Computed values

According to PET-MAD-S 1.6 (machine-learned potential), Hf$_{2}$Ge [#140] (uniaxially strained by -1% along [110]) (remark: without LO-TO splitting) has a top zone-centre optical mode of 234 1/cm.
At the DFT-PBEsol level, Y$_{2}$Ir$_{2}$Zn [#71] (remark: without LO-TO splitting) shows a top zone-centre optical mode of 228 1/cm.
When MoTe2 (P63/mmc) is measured, the highest zone-centre phonon is 290 cm⁻¹ (micro-Raman). According to r2SCAN+rVV10, 3R-molybdenum ditelluride (remark: without LO-TO splitting) has a top zone-centre optical mode of 289 1/cm.
At the DFT-r2SCAN level, Tl$_{2}$HfCl$_{2}$Br$_{4}$ [#12] (remark: without LO-TO splitting) shows a top zone-centre optical mode of 298 1/cm.
According to DFT-PBEsol, Ta3Pb [P4/mmm] (remark: without LO-TO splitting) has a top zone-centre optical mode of 184 1/cm.
According to rev-vdW-DF2, SnBiO2I [I4mm] (remark: without LO-TO splitting) has a top zone-centre optical mode of 394 1/cm.
At the DFT-PBEsol level, CdGaAsS [#160] (remark: without LO-TO splitting) shows a top zone-centre optical mode of 309 1/cm.
At the DFT-r2SCAN level, Ti5Pd [Cmmm] (+1% uniaxial strain along [100]) (remark: without LO-TO splitting) shows a top zone-centre optical mode of 272 1/cm.
At the DFT-r2SCAN level, CsNiH [#63] (in the FrNiH lattice) (remark: without LO-TO splitting) shows a top zone-centre optical mode of 1477 1/cm.
At the BLYP level, YAlF$_{6}$ [#225] (-3% (001) biaxial strain) (remark: without LO-TO splitting) shows a top zone-centre optical mode of 691 1/cm.
At the DFT-HSE06 level, ZrSe [P-6m2] (on the lattice of ZrTe) (remark: without LO-TO splitting) shows a top zone-centre optical mode of 178 1/cm.
According to DFT-PBEsol, ScIrGa$_{2}$ [#63] (under 4.5 GPa pressure) (remark: without LO-TO splitting) has a top zone-centre optical mode of 250 1/cm.
At the SevenNet-0 (machine-learned potential) level, NbNi$_{2}$ [#63] (-0.8% (001) biaxial strain) (remark: without LO-TO splitting) shows a top zone-centre optical mode of 242 1/cm.
According to rVV10, Pb$_{2}$As$_{2}$STe$_{4}$ [#160] (remark: without LO-TO splitting) has a top zone-centre optical mode of 210 1/cm.
At the DFT-HSE06 level, ZrAl3-type Pd$_{3}$In [#139] (+2% (100) biaxial strain, out-of-plane dimension fixed) (remark: without LO-TO splitting) shows a top zone-centre optical mode of 180 1/cm.
At the DFT-PBEsol level, CrFe$_{4}$Pt [#216] (remark: doubtful; without LO-TO splitting) shows a top zone-centre optical mode of 361 1/cm.
At the PET-OMAD-S (machine-learned potential) level, TaPt [#129] (remark: without LO-TO splitting) shows a top zone-centre optical mode of 185 1/cm.
At the PET-OMAD-S (machine-learned potential) level, Zr$_{2}$NbC$_{2}$N [#164] (remark: without LO-TO splitting) shows a top zone-centre optical mode of 626 1/cm.
At the DFT (LDA) level, In$_{2}$SbTe [#123] (remark: without LO-TO splitting) shows a top zone-centre optical mode of 141 1/cm.
According to DFT-r2SCAN, SrCu$_{2}$Te$_{2}$ [#139] (+2.4% strain along [100], no Poisson relaxation) (remark: without LO-TO splitting) has a top zone-centre optical mode of 139 1/cm.
According to DFT-PBEsol, Ti$_{3}$Ir$_{2}$Pt [#123] (+1.2% (001) biaxial strain) (remark: without LO-TO splitting) has a top zone-centre optical mode of 301 1/cm.
According to DFT-r2SCAN, PdAlTe$_{4}$ [#12] (-2.4% (001) biaxial strain, out-of-plane dimension fixed) (remark: without LO-TO splitting) has a top zone-centre optical mode of 294 1/cm.
According to DFT-r2SCAN, Sn4SSeTe2 [R3m] (+1.2% biaxial strain in the (11-20) plane) (remark: without LO-TO splitting) has a top zone-centre optical mode of 193 1/cm.
According to DFT-PBEsol, CuZr$_{2}$ [#12] (under 7.5 GPa pressure) (remark: without LO-TO splitting) has a top zone-centre optical mode of 262 1/cm.
At the PET-OMat-S (machine-learned potential) level, MgPb$_{2}$Sn$_{2}$Se$_{5}$ [#160] (in the MgCd$_{2}$Sn$_{2}$Se$_{5}$ lattice) (remark: without LO-TO splitting) shows a top zone-centre optical mode of 250 1/cm.
At the PET-OMAD-S (machine-learned potential) level, Ti$_{6}$InPb [#200] (remark: without LO-TO splitting) shows a top zone-centre optical mode of 271 1/cm.
At the DFT-PBEsol level, CoN (cobalt mononitride) [#216] (under 12 GPa pressure) (remark: without LO-TO splitting) shows a top zone-centre optical mode of 685 1/cm.
According to rVV10, MoTiSe$_{4}$ [#187] (remark: without LO-TO splitting) has a top zone-centre optical mode of 309 1/cm.
At the PET-OMAD-S+D3(BJ) (machine-learned potential) level, SeO2 [Pmc21] (+3% uniaxial strain along [010]) (remark: without LO-TO splitting) shows a top zone-centre optical mode of 887 1/cm.
At the DFT-r2SCAN level, CsSrAlI$_{6}$ [#149] (remark: without LO-TO splitting) shows a top zone-centre optical mode of 236 1/cm.
At the DFT-PBEsol level, InAl$_{5}$P$_{4}$As$_{2}$ [#156] (remark: without LO-TO splitting) shows a top zone-centre optical mode of 457 1/cm.
At the MACE-MPA-0 (machine-learned potential) level, NbRu2Ni [P4/mmm] (remark: without LO-TO splitting) shows a top zone-centre optical mode of 206 1/cm.